Q: What does DFT-PBEsol give for TbOF (space group P4/nmm) (on the lattice of ErOF)?
A: The density of states within about 0.2 eV of the Fermi energy is 2.199 states/eV per atom, the spin polarization near E_F is -99.92 % and the largest on-site spin moment is 5.833 μB.

Q: What does DFT-HSE06 give for Zr2TiNi (space group No. 123)?
A: The density of states within about 0.2 eV of the Fermi energy is 0.797 states/eV per atom and the avg. Fermi velocity v_F is 3.422 10⁵ m/s.

Q: What does DFT-r2SCAN give for SrCa4CdSe6 (space group No. 12) (biaxial ε_∥ = -2.4%, (010) plane)?
A: The strain energy is 10.30 meV atom⁻¹ and the avg. in-plane stress (+ = tension) is -2.682 GPa.

Q: What does PBEsol on HSE06 bands + SOC give for wurtzite zinc monosulfide (space group No. 186)?
A: The mobility of holes parallel to the basal plane at T = 300 K is 41.38 cm2/V·s, the μ_h along c at 300 K is 28.41 cm2/V·s, the hole mobility along the stress direction at 300 K is 41.38 cm2/V·s and the 300 K mobility of holes averaged over directions perpendicular to the stress is 34.90 cm2/V·s.
Measurements on ZnS (phase not stated) find a hole mobility of 10 cm²/(V s) (single crystal, 300 K). Measurements on ZnS (β, zincblende, F-43m) find a hole mobility of 10 cm²/(V s).

Task: estimate the DFT-r2SCAN result for Al2PSb (space group R3m).
Answer: lowest q = 0 optical phonon frequency ν_opt (minus sign if imaginary) 80.26 1/cm, directionally averaged lattice thermal conductivity κ_L at 300 K 38.66 W/(m K), basal-plane (⊥ c) lattice thermal conductivity at T = 300 K 42.79 W/(m K), lattice thermal conductivity κ_L along c at 300 K 30.41 W/(m K) and mean phonon thermal conductivity κ_ph at 300 K, excluding phonon-isotope scattering 39.70 W/(m K)

Q: What does rev-vdW-DF2 give for ReB2-type ruthenium diboride (remark: doubtful: it includes the strain energy of another functional's geometry)?
A: The formation energy is -0.26 eV/atom.

Q: What does WC give for RbO3Cl (space group No. 160) (cell parameters taken from CsO3Cl)?
A: The theoretical direct gap E_g,dir is 4.854 eV.

Task: estimate the r2SCAN+D4 result for antiperovskite La3InO (space group Pm-3m).
Answer: volume 26.1 A^3/atom

Q: What does PET-OMat-S (machine-learned potential) give for TaPt8 (space group No. 139) (uniaxial [100] strain of -0.8%)?
A: The lowest q = 0 optical phonon frequency ν_opt (minus sign if imaginary) is 92.80 1/cm.

Q: What does M05-2X give for Al4NAs2Sb (space group No. 82)?
A: The theoretical direct gap E_g,dir is 3.005 eV.

Task: estimate the BEEF-vdW result for W5Ag (space group No. 65) (biaxial ε_∥ = +1%, (001) plane).
Answer: density of states within about 0.2 eV of the Fermi energy 0.920 states/eV per atom, strain energy 4.375 meV atom⁻¹ and avg. in-plane stress (+ = tension) 4.061 GPa

Q: What does DFT-PBEsol give for LiSrP (space group No. 187) (biaxial ε_∥ = -2.4%, (11-20) plane)?
A: The strain energy is 8.936 meV atom⁻¹ and the avg. in-plane stress (+ = tension) is -2.859 GPa.

Q: What does DFT-PBEsol give for delafossite silver indium oxide (uniaxial [11-20] strain of -1%)?
A: The volume is 14.5 A^3/atom.
Measurements on unstrained AgInO2 (R-3m) find a volume of 14.63 Å³/atom (diffraction).

Q: What does DFT-r2SCAN give for TiTa4Mo (space group C2/m) (-1.5% uniaxial strain along [100])?
A: The density of states within about 0.2 eV of the Fermi energy is 1.214 states/eV per atom, the strain energy is 2.147 meV atom⁻¹ and the uniaxial tensile stress (negative in compression) is -2.650 GPa.

Task: estimate the DFT-PBEsol result for Cu2GaAlS3Se (space group No. 1).
Answer: direction-averaged hole mass m_h (harmonic mean) 0.406 m_e, Hill-averaged shear modulus G_H 35.23 GPa, VRH Young's modulus 92.82 GPa, Poisson's ratio (Hill) 0.318 and longitudinal sound velocity v_l (polycrystalline) 5.484 km s⁻¹

Task: estimate the AM05 result for InGaAlAs3 (space group No. 8).
Answer: direction-averaged hole mass m_h (harmonic mean) 0.098 m_e